Calculated properties

Q: What does r²SCAN give for UNiAl in P-62m?
A: The density is 10.20 g/cm³, the energy above competing phases is 77 meV/atom, the cohesive energy is 4.94 eV/atom and the states at Fermi level is 0.52 per eV per atom.

Q: What does r²SCAN give for GdCuAl in P-62m?
A: The volume is 19 Å³ per atom.

Q: What does r²SCAN give for Cs2NaTiF6 in Fm-3m?
A: The shear modulus is 18.4 GPa and the Young's modulus is 48 GPa.

Task: estimate the r²SCAN result for B1 NdTe.
Answer: volume 32 Å³ per atom
Experiment gives it a volume of 30.99 Å³/atom (diffraction).

Task: estimate the r2SCAN+U result for Ca2Fe2O5 in C2/c.
Answer: net moment 0.0 μB per atom

Task: estimate the PBEsol result for AgCd2InSe4 in I-4.
Answer: volume 28 Å³ per atom

Task: estimate the PBE result for BaBr2 in P-3m1.
Answer: calculated least direct gap 4.58 eV

Q: What does r2SCAN+U give for MgNi2TeO6 in R3?
A: The energy above competing phases is 13 meV/atom.

Q: What does r2SCAN+U give for Sr2AlWO6 in I4/mmm?
A: The density is 6.84 g/cm³ and the energy above competing phases is 14 meV/atom.

Task: estimate the r²SCAN result for EuTiBO5 in C2/c.
Answer: volume 11 Å³ per atom

Task: estimate the r²SCAN result for Na3CuC4 in R32.
Answer: energy of formation 0.2 eV per atom

Task: estimate the r²SCAN result for TbAuHg6 in Fm-3m.
Answer: energy of formation -0.1 eV per atom

Q: What does r²SCAN give for MnCoZnAs in I41/amd?
A: The volume is 14 Å³ per atom.

Q: What does r²SCAN give for SrPtGe2Sb in I4mm?
A: The density is 8.01 g/cm³, the energy above competing phases is 54 meV/atom, the cohesive energy is 4.20 eV/atom and the states at Fermi level is 0.23 per eV per atom.

Task: estimate the r2SCAN+rVV10 result for Te2I in Pmmm.
Answer: volume 35 Å³ per atom
Experiment gives Te2I (Pnma) a volume of 35.98 Å³/atom (diffraction).

Task: estimate the r2SCAN+rVV10 result for ordered BSe0.5S0.5 in R-3m.
Answer: volume 15 Å³ per atom

Q: What does HSEsol give for Ba3Ca3P2S4 in P-62m?
A: The net moment is 0.0 μB per atom.

Q: What does r2SCAN+rVV10 give for Tl3Be2Br11 in R32?
A: The energy of formation is -0.8 eV per atom.

Q: What does r²SCAN give for Pd2CrO5 in C2/m?
A: The density is 4.70 g/cm³, the energy above competing phases is 85 meV/atom and the cohesive energy is 4.29 eV/atom.

Q: What does r²SCAN give for AuV2S4 in Imm2?
A: The largest atomic moment is 1.02 μB, the magnetisation is 0.00 T and the lead of parallel spins over the best other order is -50 meV per magnetic atom.

Q: What does r²SCAN give for NbMo2N2 in P63/mmc (no spin)?
A: The shear modulus is 145 GPa and the Young's modulus is 378 GPa.

Task: estimate the r²SCAN result for CaFe4Al8 in I4/mmm.
Answer: energy of formation -0.3 eV per atom

Task: estimate the r²SCAN result for RuOs9 in R3m.
Answer: bulk modulus 417 GPa

Q: What does r²SCAN give for B2 GdCu?
A: The volume is 21 Å³ per atom.
Experimentally, GdCu (Pm-3m) has a volume of 21.47 Å³/atom (diffraction).

Task: estimate the r2SCAN+rVV10 result for Li3ZnInGe2 in R3m.
Answer: energy of formation -0.3 eV per atom

Q: What does HSE06 give for CsICl in I4/mmm?
A: The calculated least direct gap is 3.17 eV.

Task: estimate the r²SCAN result for RbLi2YF6 in Pmn21.
Answer: volume 12 Å³ per atom

Q: What does r2SCAN+rVV10 give for TlS in R-3m?
A: The density is 7.94 g/cm³, the energy above competing phases is 3 meV/atom, the cohesive energy is 3.04 eV/atom and the states at Fermi level is 0.07 per eV per atom.
Experimentally, TlS (tetragonal, I4/mcm) has a density of 7.62 g/cm³.

Q: What does r2SCAN+rVV10 give for Li2Mg2Mn3As4 in I-42m?
A: The net moment is 0.0 μB per atom.

Q: What does r²SCAN give for MnCoIrSi in P21/m?
A: The net moment is 1.3 μB per atom.

Task: estimate the r2SCAN+rVV10 result for TiCl2F in P42/mmc (remark: the magnetic order is undecided).
Answer: largest atomic moment 0.66 μB, magnetisation 0.00 T and lead of parallel spins over the best other order -0.1 meV per magnetic atom

Task: estimate the G0W0 from r2SCAN, before the exciton result for K2ZnI4 in P21.
Answer: calculated band gap by G0W0, before the exciton 5.56 eV